Calculated properties

With DFT (r2SCAN), we obtain for the (001) surface of W9Au6Si16 (I4/mmm) (another cut) a surface energy γ of 1.23 J/m^2.

Calculations on Ir1 Te2 (110) (Pa-3, #205) with r2SCAN+rVV10 yield an E_vac − E_F of 4.79 eV. Experiment gives Ir1 Te2 (P-3m1) a work function of 5.3 eV (single crystal, (001) face, 298 K, photoemission secondary-electron edge).